First-principles data

compound; symmetry; system; theory; remark; result; experiment
trigonal ordered GaP0.25As0.75; P3m1, no. 156; In(Ga) center (site 3 of 4), site fraction 1/16; MACE-MPA-0+D3(BJ) (machine-learned potential); -; energy of substitution 0.6 eV; -
ThSe3; P21/m; -; rVV10; -; ΔHf -1.3 eV atom⁻¹; -
monoclinic Mo6C5; C2/m, no. 12; -; MACE-MPA-0 (machine-learned potential); without LO-TO splitting; highest Γ-point phonon frequency 708 1/cm; -
Pt2GeSi; Pmc21; (010) surface, 18.1 Å film; AM05; doubtful: it includes the strain energy of another functional's geometry; surface energy 1.9 J/m^2; -
hexagonal NaLi2Sb; P63mc, no. 186; -; DFT (PBEsol); -; "longitudinal wave velocity of the polycrystalline aggregate 4.138 km/s; S-wave velocity of the polycrystalline material 2.470 km/s; Debye temperature (elastic) 288.0 K"; -
orthorhombic ordered Hf0.5Ti0.5Si2 (010) surface; Amm2, no. 38; 5.4 Å slab; DFT (PBEsol); -; "avg. NN distance rNN 2.506 Å; z_max − z_min of the slab's atomic positions 3.839 Å; separation of the closest pair of atoms 2.374 Å"; -
rhombohedral InGaSSe; R3m, no. 160; free-standing 2D crystal, 4 layers thick; PBE+D3(BJ); doubtful; EA 4.0 eV; -
hexagonal GaTe; P63/mmc; sheet, 2 layers; PBE+D3; -; EA 4.1 eV; -
orthorhombic Ta3VO10; Amm2, no. 38; neutral v(O) center (site 5 of 6), 28-atom simulation cell; DFT (PBE); -; "avg. 1NN radial relaxation around the defect (+ outward, − inward) 0.479 Å; maximum host-atom displacement 0.537 Å"; -
beta-Ga2O3; C2/m; (100) surface, 17.9 Å film; HSE06@PBE; -; computed band-gap energy 4.0 eV; bulk Ga2O3 (β, C2/m): optical gap = 4.7 eV (single crystal, (100) face, UV transmission)
zincblende boron monophosphide (110) surface; -; 9.6 Å slab; DFT (PBEsol); -; computed Eg (direct) 1.439 eV; BP (F-43m): smallest direct gap = 4.25 eV (film, photo- and electroreflectance)
Zn2SeTe; P3m1; -; Stillinger-Weber (force field); -; mean atomic volume 26 Å3/atom; -
PbCl2-type ThS2; Pnma; (001) surface, 17.1 Å film; DFT (PBEsol); -; EA 3.8 eV; -
monoclinic ZnPS3; C2/m, no. 12; free-standing 2D crystal, 2 layers thick; HSE06 hybrid DFT; -; EA 3.5 eV; -
monoclinic ordered Sn0.1Ge0.2Si0.7; Cm, no. 8; neutral V(Ge) center (next to 4 Si), 30-atom host supercell, chemical potentials taken from the elemental phases; SevenNet-l3i5 (machine-learned potential); -; ΔEf 2.8 eV; -
alpha-quartz germanium(IV) oxide; P3121, no. 152; neutral V(Ge) center, 27-atom simulation cell; revPBE; -; "total magnetic moment per cell 4 μB; highest spin magnetic moment among all atomic sites 1.001 μB"; -
monoclinic ordered InP0.8As0.2; Cm, no. 8; neutral V(P) center (site 2 of 4), 30-atom simulation cell; r2SCAN meta-GGA; -; "avg. 1NN radial relaxation around the defect (+ outward, − inward) -0.177 Å; maximum host-atom displacement 0.730 Å"; -
Hf2SnS3Se3; -; free-standing 2D crystal; HSE06 hybrid DFT; -; EA 5.2 eV; -
orthorhombic TiMoSi4; F222, no. 22; -; r2SCAN meta-GGA; -; density of states N(E) averaged over approximately EF ± 0.4 eV 0.323 states/eV per atom; -
monoclinic Cd3Zn2Se4Te (010) surface; Cm, no. 8; 4.3 Å slab; PBE+D3; doubtful: it includes the strain energy of another functional's geometry; surface energy 0.4 J/m^2; -
trigonal AgSb2AlSe5; P3m1, no. 156; free-standing 2D crystal, 2 layers thick; rev-vdW-DF2; -; density of states N(E) averaged over approximately EF ± 0.2 eV 0.220 states/eV per atom; -
rhombohedral VWCN (11-20) surface; R3m, no. 160; 6.1 Å slab; DFT (PBEsol); -; density of states N(E) averaged over approximately EF ± 0.2 eV 0.497 states/eV per atom; -
Al4P3As; R3m; (11-20) surface, 7.9 Å film; PBE+D3(BJ); -; IP 5.6 eV; -
triclinic silicon(IV) oxide; P1, no. 1; neutral H(i) center, 24-atom supercell, Si-rich conditions; r2SCAN meta-GGA; -; ΔEf 2.3 eV; -
hexagonal niobium(IV) selenide; P63/mmc, no. 194; neutral V(Nb) center, 24-atom supercell, Nb-rich conditions; revTPSS; doubtful: it includes the strain energy of another functional's geometry; ΔEf 4.4 eV; -
monoclinic ordered Mg0.375Zn0.625Te; Cm, no. 8; -; DFT (PBE); -; "mean nearest-neighbour (NN) distance of magnesium for a coordination number of 4 2.801 Å; mean nearest-neighbour (NN) distance of zinc for a coordination number of 4 2.691 Å"; -
orthorhombic In2Ga2AlP5 (010) surface; Imm2, no. 44; 4.0 Å slab; DFT (PBEsol); -; "avg. NN distance rNN 2.336 Å; z_max − z_min of the slab's atomic positions 4.826 Å; separation of the closest pair of atoms 2.281 Å"; -
orthorhombic CsRbNa4B2O6; Pmm2, no. 25; -; DFT (PBE); -; "VRH shear modulus G 20.64 GPa; Young's modulus E in the Hill approximation 53.89 GPa; frequency of the highest optical mode at Γ in the computed cell 1189 1/cm; excess enthalpy over a mechanical mixture of Pmmn CsNa2BO3 and Pmmn RbNa2BO3 1.406 meV/atom; νH 0.306; longitudinal wave velocity of the polycrystalline aggregate 4.619 km/s"; -
monoclinic TaNbAsP (010) surface; Pc, no. 7; 9.6 Å slab; DFT (PBE); -; "avg. NN distance rNN 2.515 Å; z_max − z_min of the slab's atomic positions 8.918 Å; separation of the closest pair of atoms 2.388 Å"; -
pyrochlore Y2Ge2O7; Fd-3m; Ga substituting for Ge, 1 in 8; DFT (PBE); -; "computed widest band gap in the vicinity of the Fermi level 3.086 eV; computed HOMO-LUMO gap 0.000 eV"; -
trigonal In3Ga2AlAs6; P3m1, no. 156; Sn(As) center (site 6 of 6), site fraction 1/18; PET-OMAD-S (machine-learned potential); -; energy of substitution 1.5 eV; -
delafossite AgInO2; R-3m; (11-20) surface, 9.8 Å film; r2SCAN meta-GGA; -; computed band-gap energy 0.8 eV; bulk AgInO2 (R-3m): band gap = 2.0 eV